Simulation summary

[DFT-HSE06] InMnO3 (space group Pnma): largest spin moment on one atom = 3.415 μB [measured: InMnO3 (P63cm): ordered moment 3.25 μB (for Mn, at 1.5 K, by neutron diffraction, on a powder)]
[vdW-DF-C09] Li2CrF6 (space group P42/mnm), +1% uniaxial strain along [001], other dimensions held: largest spin moment on one atom = 1.837 μB
[DFT-r2SCAN] Sr3WV2O9 (space group P63/mmc): largest spin moment on one atom = 1.680 μB
[WC] Ce2GdO3 (space group P-3m1): largest spin moment on one atom = 6.815 μB
[PBE+U] Ba3ScCoO6 (space group R-3c): largest spin moment on one atom = 0.000 μB
[DFT-HSE06] CoNiF4 (space group Cmmm): largest spin moment on one atom = 2.779 μB
[PBE+U] CoNiO3 (space group R-3), -4.5% isotropic strain within the (0001) plane: largest spin moment on one atom = 1.655 μB
[DFT (LDA)] Li2CrO3 (space group C2/m) (remark: not the ground state): largest spin moment on one atom = 1.650 μB
[PBE+U] CuFePO4 (space group Pnma): largest spin moment on one atom = 3.750 μB
[PBE+D3(BJ)] HfVCl8 (space group P2): largest spin moment on one atom = 1.015 μB
[DFT-PBE] TiCo2Ni (space group R-3m): largest spin moment on one atom = 0.940 μB
[DFT-r2SCAN] LiAg2CrO3 (space group P42/mnm): largest spin moment on one atom = 2.850 μB
[DFT (LDA)] PbCNi3 (space group Pm-3m), at the lattice parameters of MgCNi3: largest spin moment on one atom = 0.000 μB, Poisson's ratio (Hill average) = 0.379, longitudinal speed of sound in a polycrystal = 5.827 km/s, transverse speed of sound in a polycrystal = 2.570 km/s, elastic Debye temperature = 395.2 K
[PBE+U] Mn2SbNbO6 (space group Cmcm): largest spin moment on one atom = 4.590 μB
[PBE+U] LiMnO2 (space group P2/c), +1.5% [001]/[010] shear strain: largest spin moment on one atom = 3.689 μB [measured: unstrained LiMnO2 (Pmmn): ordered moment 3.69 μB (for Mn, 11 K, neutron powder diffraction)]
[DFT-PBE] α-MnTe (space group P63/mmc): largest spin moment on one atom = 3.988 μB [measured: ordered moment 4.8 μB (hexagonal NiAs type, for Mn, neutron diffraction)]
[DFT-r2SCAN] TiTaO4 (space group P-421m), -0.75% isotropic strain within the (001) plane: largest spin moment on one atom = 0.801 μB, energy relative to the unstrained cell = 1.610 meV/atom, mean in-plane stress, positive in tension = -2.803 GPa
[DFT-PBE] MnS (space group R-3m): largest spin moment on one atom = 4.145 μB [measured: MnS (α, Fm-3m): ordered moment 5 μB (for Mn, low temperature, neutron diffraction)]
[DFT-r2SCAN] FeVBO4 (space group Pnma): largest spin moment on one atom = 3.790 μB
[PBE+U] AgCr2Ga3O8 (space group Pmna): largest spin moment on one atom = 3.040 μB
[PBE+U] RhSbCo2O6 (space group R3): largest spin moment on one atom = 2.690 μB
[PBE+U] YCo3Ni4O12 (space group Im-3): largest spin moment on one atom = 2.020 μB
[DFT-HSE06] FeYAsS (space group P4/nmm), FM spin arrangement: largest spin moment on one atom = 2.807 μB
[PBE+U] Eu6Pd6P17 (space group I-43m): largest spin moment on one atom = 6.670 μB